Computed values

* Li8Bi2O7 in C2/m: r2SCAN mean atomic volume 11.8 Å³ per atom
* GdAu2 intermetallic in Fddd: r2SCAN mean atomic volume 21.5 Å³ per atom
* Co3GaSn2 intermetallic in P6/mmm: r2SCAN mean atomic volume 16.3 Å³ per atom
* BaAg2 in P6/mmm: r2SCAN mean atomic volume 29.7 Å³ per atom; vs lab value: BaAg2 (Imma): volume = 27.99 Å³/atom (293 K, diffraction)
* cesium magnesium beryllium selenide Cs2MgBe2Se4 in P42/mcm: r2SCAN+rVV10 mean atomic volume 25.7 Å³ per atom
* RbGeBr3 in Ama2: r2SCAN+rVV10 mean atomic volume 34.7 Å³ per atom; vs lab value: RbGeBr3 (Pna21): volume = 34.80 Å³/atom (diffraction)
* CsMnSbAs in P21/m: r2SCAN+rVV10 mean atomic volume 31.7 Å³ per atom
* sodium calcium arsenide NaCaAs in Pnma: r2SCAN+rVV10 mean atomic volume 24.1 Å³ per atom
* NaTa2BS2 in R3m: r2SCAN mean atomic volume 15.8 Å³ per atom
* barium neodymium copper sulfide BaNdCuS3 in Cmcm: PBE mean atomic volume 24.7 Å³ per atom
* indium titanium bromide In2TiBr6 in P-3: r2SCAN+rVV10 mean atomic volume 30.1 Å³ per atom
* thallium vanadium oxide Tl4V2O7 in P-3m1: r2SCAN+rVV10 mean atomic volume 17.7 Å³ per atom; vs lab value: volume = 18.17 Å³/atom (293 K, diffraction)
* BaCoSi2O6 in Cmme: r2SCAN+U mean atomic volume 14.3 Å³ per atom
* RaThBr6 in C2/m: r2SCAN+rVV10 mean atomic volume 33.8 Å³ per atom
* CsRbO in P21/m: r2SCAN mean atomic volume 28.7 Å³ per atom
* RbVWBr6 in P3m1: r2SCAN+U+rVV10 mean atomic volume 33.3 Å³ per atom
* K2SbCl6 in P-1: r2SCAN mean atomic volume 29.6 Å³ per atom
* barium nickel boride Ba2Ni9B6 in R-3m: PBE mean atomic volume 12.5 Å³ per atom; vs lab value: Ba2Ni9B6 (R-3c): volume = 12.41 Å³/atom (diffraction)
* barium tungsten oxide Ba3W2O9 in R-3c: r2SCAN+rVV10 mean atomic volume 14.6 Å³ per atom; vs lab value: volume = 14.77 Å³/atom (diffraction)
* lanthanum manganese iron oxide La2MnFeO6 in P-1: r2SCAN+U mean atomic volume 12.2 Å³ per atom
* SrSe2O5 in P-1: r2SCAN+rVV10 mean atomic volume 15.5 Å³ per atom
* bismuth manganese oxide BiMnO3 in R3c: r2SCAN mean atomic volume 12.3 Å³ per atom
* Ba2AgTa3O10 in C2/m: r2SCAN+rVV10 mean atomic volume 14.6 Å³ per atom
* alpha-ZrNI in Pmmn: r2SCANh mean atomic volume 25.1 Å³ per atom
* manganese antimonide Mn3Sb in I4/mmm: PBE mean atomic volume 14.2 Å³ per atom
* rubidium europium chloride RbEuCl3 in Pnma: PBE mean atomic volume 34.0 Å³ per atom
* rubidium tantalum nitride RbTaN2 in I-42d: r2SCAN mean atomic volume 19.6 Å³ per atom
* K3Ru4P5 in P21/m: r2SCAN+rVV10 mean atomic volume 22.1 Å³ per atom
* ScTa3Ir2Pt2 in Pmmm: PBE mean atomic volume 16.4 Å³ per atom
* H3SI in R3m: r2SCAN+D4 mean atomic volume 17.9 Å³ per atom
* Na2La3O(BO3)3 in Cm: r2SCAN mean atomic volume 13.9 Å³ per atom
* Ca4Be5B2N8 in Cmm2, no spin: PBE mean atomic volume 10.9 Å³ per atom